S2Sc3Se (No. 71) was studied in GGA-PBEsol, where its frequency of the lowest Γ-point optical mode (negative values denote imaginary frequencies) equals 82.84 cm-1.
Within HSE, K2NaNbSe4 (No. 121) is found to have a calculated minimum direct band gap of 2.386 eV.
The (110) surface of SrCa5Mg4 (P4/mmm) (5.6 Å film) was studied in HSE (remark: doubtful: it includes the strain energy of another functional's geometry), where its surface energy equals 0.50 J/m2.
a Ca3GaIn(001) slab (No. 63) (slab thickness = 5.3 Å) was studied in r²SCAN, where its density of states N(E) averaged over approximately E_F ± 0.2 eV equals 0.521 states/eV per atom.
Within PET-OMAD-S (machine-learned potential), Ag2Se2SnTe (No. 36) is found to have a frequency of the lowest Γ-point optical mode (negative values denote imaginary frequencies) of 22.62 cm-1.
Within MS-PBEl, a H_i[0] center in CsF6KSe (No. 149) (pure-element reservoirs, 27-atom supercell) (remark: doubtful: it includes the strain energy of another functional's geometry) is found to have a formation energy of 2.41 eV.
Within r²SCAN, a SSe3Zn4(010) slab (No. 8) (slab thickness = 3.9 Å) is found to have an ionization potential (IP) of 6.12 eV.
A Ru_Li center in lithium niobite (LiNbO2) (substituted fraction x = 1/8) was studied in WC (remark: doubtful: it includes the strain energy of another functional's geometry), where its energy of substitution equals 7.44 eV.
Within HSE, Ag3AuCs6I2 (No. 5) is found to have a mixing energy relative to Cs3Au2I and Cs3Ag2I in the C2/c structure of 0.714 meV/atom.
Cl5CsPb2 (No. 71) was studied in HSE, where its calculated band gap equals 4.35 eV. In the lab, Cl5CsPb2 (I4/mcm) shows an optical gap of 4.27 eV (from a direct Tauc plot, at an unstated temperature, by optical absorption, on a thin single-crystal plate).
Cd2Ir4MgSi (No. 38) was studied in r²SCAN, where its average distance from Mg to its 8 nearest neighbors equals 2.689 Å.
Within HSE, a Bi_As center in As2Cd (No. 98) (6.25% Bi doping) is found to have a lattice parameter a of 8.110 Å, a c-axis lattice parameter of 4.737 Å, an average distance from the dopant site to its 4 nearest neighbors of 2.826 Å and a relative change in mean atomic volume of 2.024 %.